Computed values

When SbI$_3$ (P6$_3$, No. 173) is calculated with PET-OMat-S+D3(BJ) (machine-learned potential) (remark: without LO-TO splitting), the highest Γ-point phonon frequency is 156 cm^-1. Measurements on SbI3 (R-3) find a highest zone-centre phonon of 177 cm⁻¹ (powder, Au mode, dispersed in Nujol, infrared absorption).
When zinc blende TaN (F-43m, No. 216) is calculated with PW91 (remark: without LO-TO splitting), the highest Γ-point phonon frequency is 390 cm^-1.
When VTaTi$_2$Si$_4$ (Pmm2, No. 25) is calculated with PET-OMat-S (machine-learned potential) (remark: without LO-TO splitting), the highest Γ-point phonon frequency is 393 cm^-1.
We ran r²SCAN on Tc$_2$ThSi$_2$ (I4/mmm, No. 139) (under biaxial strain of +1.6% in the (001) plane, other dimensions fixed) (remark: without LO-TO splitting) and found that its highest Γ-point phonon frequency is 374 cm^-1.
When YLaO$_3$ (P3m1, No. 156) (at p = 10 GPa) is calculated with PBEsol (remark: without LO-TO splitting), the highest Γ-point phonon frequency is 521 cm^-1.
When Al$_4$SbPAs$_2$ (Pm, No. 6) (uniaxially strained by -0.75% along [001]) is calculated with GFN1-xTB (tight binding) (remark: without LO-TO splitting), the highest Γ-point phonon frequency is 415 cm^-1.
When bct Si (I4/mmm) is calculated with SevenNet-0 (machine-learned potential) (remark: without LO-TO splitting), the highest Γ-point phonon frequency is 453 cm^-1. In the lab, Si (Fd-3m) shows a highest zone-centre phonon of 523 cm⁻¹ (298 K, Raman scattering).
When CuAl (P4/mmm) is calculated with PET-MAD-S 1.6 (machine-learned potential) (remark: doubtful: it relaxed to a cell whose proportions differ from the given one's by over 8%; without LO-TO splitting), the highest Γ-point phonon frequency is 258 cm^-1.
We ran PET-OMAD-S (machine-learned potential) on GeSi9 (R3m) (remark: without LO-TO splitting) and found that its highest Γ-point phonon frequency is 500 cm^-1.
When Cr$_2$Mo$_5$ (Fmmm, No. 69) is calculated with MACE-MPA-0 (machine-learned potential) (remark: without LO-TO splitting), the highest Γ-point phonon frequency is 266 cm^-1.
When GaScGeSiO$_7$ (P1, No. 1) (under biaxial strain of -3% in the (001) plane, other dimensions fixed) is calculated with r²SCAN (remark: without LO-TO splitting), the highest Γ-point phonon frequency is 1103 cm^-1.
When LaAs (Fm-3m) (on the lattice of LaP) is calculated with PET-OMAD-S (machine-learned potential) (remark: without LO-TO splitting), the highest Γ-point phonon frequency is 125 cm^-1.
We ran PBE on B11 CuTi (at p = 3 GPa) (remark: without LO-TO splitting) and found that its highest Γ-point phonon frequency is 307 cm^-1.
When GeSi$_2$ (P-3m1, No. 164) (under biaxial strain of +2% in the (0001) plane, other dimensions fixed) is calculated with r²SCAN (remark: without LO-TO splitting), the highest Γ-point phonon frequency is 486 cm^-1.
We ran rev-vdW-DF2 on TiO$_2$ (anatase) (ε = -2.25% along [001], all other strain components zero) (remark: without LO-TO splitting) and found that its highest Γ-point phonon frequency is 646 cm^-1. Experimentally, unstrained TiO2 (anatase, I41/amd) has a highest zone-centre phonon of 639 cm⁻¹ (powder, Raman).
We ran BLYP on AgLaO$_2$ (P6$_3$/mmc, No. 194) (remark: without LO-TO splitting) and found that its highest Γ-point phonon frequency is 574 cm^-1.
We ran LDA on fluorite-type CoSi$_2$ (Fm-3m, No. 225) (remark: without LO-TO splitting) and found that its highest Γ-point phonon frequency is 348 cm^-1.
When NbScO$_4$ (P-4m2, No. 115) is calculated with PBEsol (remark: without LO-TO splitting), the highest Γ-point phonon frequency is 659 cm^-1.
We ran SevenNet-0 (machine-learned potential) on SnZr$_3$ (Fm-3m, No. 225) (ε = +4.5% along [111], all other strain components zero) (remark: without LO-TO splitting) and found that its highest Γ-point phonon frequency is 139 cm^-1.
When Ga$_2$Cd$_2$O$_5$ (P-3m1, No. 164) is calculated with LDA (remark: without LO-TO splitting), the highest Γ-point phonon frequency is 539 cm^-1.
We ran MACE-MPA-0+D3(BJ) (machine-learned potential) on InScY$_2$N$_4$ (P2/m, No. 10) (ε$_{biax}$ = -1% in the (010) plane) (remark: without LO-TO splitting) and found that its highest Γ-point phonon frequency is 582 cm^-1.
We ran MACE-MPA-0 (machine-learned potential) on SnVSrBaO$_6$ (P3m1, No. 156) (remark: without LO-TO splitting) and found that its highest Γ-point phonon frequency is 633 cm^-1.
When ZrSiS (P4/nmm, No. 129) (ε$_{biax}$ = -1.2% in the (001) plane) is calculated with PBE (remark: without LO-TO splitting), the highest Γ-point phonon frequency is 361 cm^-1. In experiments on unstrained ZrSiS (tetragonal PbFCl-type, P4/nmm), the highest zone-centre phonon is 347 cm⁻¹ (single crystal, 300 K, Raman spectroscopy).
We ran PET-MAD-S 1.6 (machine-learned potential) on Ge$_4$C (Imma, No. 74) (remark: without LO-TO splitting) and found that its highest Γ-point phonon frequency is 636 cm^-1.